DFT results

Bi<sub>4</sub>Ba<sub>8</sub>O<sub>17</sub> (Cm) by HSE06 -> theoretical minimum direct band gap 1.86 eV
PtTm<sub>2</sub> (Pnma), (001) slab by r2SCAN -> r²SCAN adsorption energy of H -0.83 eV, DFT-r2SCAN CO adsorption energy -2.684 eV, r2SCAN adsorption energy of H relative to that of CO 1.86 eV
Zr<sub>6</sub>N<sub>5</sub> (C2/m) by r2SCAN -> heat of formation -1.8 eV/atom
CsCl-type CaPd (Pm-3m), (111) surface by r2SCAN+rVV10 -> work function Φ 3.2 eV
Ga<sub>2</sub>CuY (Cmmm) by r2SCAN -> volume 18 Å^3/atom
MgTeO<sub>4</sub> (P2/c) by r2SCAN -> theoretical minimum direct band gap 2.62 eV
AlGa<sub>10</sub>ZnHf<sub>4</sub> (P4mm) by r2SCAN+rVV10 -> volume 16 Å^3/atom
TiSi2-type TiGe<sub>2</sub>, compare: mixture by RPBE against the same mixture relaxed again -> RPBE formation energy with respect to the mixture of competing phases 12 meV per atom
χ-Co<sub>3</sub>W by r2SCAN -> volume 12 Å^3/atom; vs measured: volume 11.69 Å³/atom (diffraction)
FeNi<sub>2</sub>SbO<sub>6</sub> (R3) by r2SCAN+U (on a learned potential's structures, which DFT didn't relax again where its forces were small, with any size correction from that potential's own relaxations) (remark: here with no correction for the supercell's size) -> O vacancy migration barrier along the lowest-energy path 1.38 eV
Sn<sub>3</sub>Hg<sub>2</sub>Se<sub>8</sub> (C2/m) by r2SCAN+rVV10 -> shear modulus μ 15 GPa, Young's modulus 40 GPa
Nb<sub>3</sub>GaO<sub>9</sub> (Pmc2<sub>1</sub>), start: r²SCAN by GW (G0W0@r2SCAN) -> theoretical band gap 4.3 eV
Sc<sub>6</sub>La<sub>17</sub>SbO<sub>36</sub> (P1) by HSE06 -> heat of formation -3.5 eV/atom
ZrScN<sub>2</sub> (P4/mmm) by r2SCAN+rVV10 (remark: 100% if the elements aren't told apart) -> Wulff area ratio A<sub>hkl</sub>/A<sub>total</sub> for the dominant form 67 %
Ga<sub>7</sub>MnSi<sub>8</sub>O<sub>28</sub> (P1) by r2SCAN -> heat of formation -2.6 eV/atom
(012)-oriented orthorhombic MoO4Rb2 surface (Pnma) by r2SCAN+rVV10 -> E<sub>surf</sub> 0.4 J/m2
Ni<sub>6</sub>VGe (Fm-3m), spin-restricted by r2SCAN -> calculated density 9.02 g/cc, cohesive energy 4.72 eV/atom, density of states at the Fermi level 1.10 per eV per atom
KMoAs<sub>2</sub>O<sub>8</sub> (C2/m) by r2SCAN+U -> theoretical minimum direct band gap 1.60 eV
LaAu7Zn5 (Imm2) by r2SCAN -> magnetic moment 0.0 Bohr magnetons per atom
ferrite (Fe), (310) slab by r2SCAN -> E<sub>surf</sub> 2.5 J/m2; vs measured: Fe (bcc, Im-3m): mean surface energy 2.1 J/m²
PbB4O7 (Pmn21) by r2SCAN -> low-frequency dielectric constant 16
Sc2Ta2C3 (C2/m), (001) surface by r2SCAN -> work function Φ 3.7 eV
UHf4C5 (R-3m), neutral C vacancy, C-rich by r2SCAN -> defect formation energy 1.5 eV
CrSrTeO<sub>6</sub> (P312) by HSE06 -> theoretical band gap 2.9 eV